Calculations on Sm4GaSbS9 [Aea2] with r2SCAN yield a lattice parameter a of 13.704 Å, a cell parameter along the b axis of 14.097 Å and a c of 14.343 Å. When Sm4GaSbS9 (Aea2) is measured, a = 13.64, b = 13.983, c = 14.166 Å (293 K, diffraction, on the paper's own axes).

Calculations on Hg7InS6Cl5 [P-1] with r²SCAN+D3 yield a lattice parameter a of 7.422 Å, a cell parameter along the b axis of 10.436 Å, a c of 13.779 Å, an α of 108.93 deg, a lattice parameter β of 105.11 deg and a unit-cell parameter γ of 93.78 deg.

With revPBE+D3, we obtain for defect chalcopyrite mercury gallium selenide [I-4] a lattice parameter a of 5.696 Å and a c of 10.791 Å. In experiments on it, a = 5.72, c = 10.762 Å (tetragonal, ordered phase).

With rVV10, we obtain for Zr2Ag [I4/mmm] a lattice parameter a of 3.276 Å and a c of 12.186 Å. Experiment gives Zr2Ag (I4/mmm) a = 3.253 Å (C11b).

With BLYP, we obtain for TiMn2 [P63/mmc] a lattice parameter a of 4.777 Å and a c of 7.909 Å. In experiments on it, a = 4.825, c = 7.917 Å (C14).

Calculations on In4Se3 (tetraindium triselenide) [Pnnm] with PBE0 yield a lattice parameter a of 12.462 Å, a cell parameter along the b axis of 15.837 Å and a c of 4.091 Å. Measurements on it find a = 15.29, b = 12.307, c = 4.081 Å (orthorhombic layered, powder XRD, on the paper's own axes).

With revPBE+D3, we obtain for defect chalcopyrite zinc thiogallate a lattice parameter a of 5.228 Å and a c of 10.298 Å. Measurements on ZnGa2S4 (I-4) find a = 5.274, c = 10.44 Å (thiogallate).

With BEEF-vdW, we obtain for α-ThC2 [C2/c] a lattice parameter a of 6.761 Å, a cell parameter along the b axis of 4.267 Å, a c of 6.742 Å and a lattice parameter β of 103.53 deg. Experiment gives it a = 6.691, b = 4.231, c = 6.744 Å (monoclinic C2/c, powder, on the paper's own axes).

Calculations on fcc iridium with r²SCAN0 yield a lattice parameter a of 3.811 Å. In experiments on it, a = 3.84 Å.

Calculations on SmAlO3 (samarium orthoaluminate) [Pnma] with r2SCAN yield a lattice parameter a of 5.289 Å, a cell parameter along the b axis of 7.470 Å and a c of 5.286 Å. When it is measured, a = 5.29, b = 7.474, c = 5.291 Å (diffraction, on the paper's own axes).

Calculations on chalcopyrite copper indium telluride with PBEsol yield a lattice parameter a of 6.179 Å and a c of 12.389 Å. In experiments on it, a = 6.179, c = 12.36 Å.

Calculations on bixbyite dysprosia with vdW-DF-cx yield a lattice parameter a of 10.574 Å. In the lab, it shows a = 10.65 Å (D5_3 (bixbyite type), diffraction).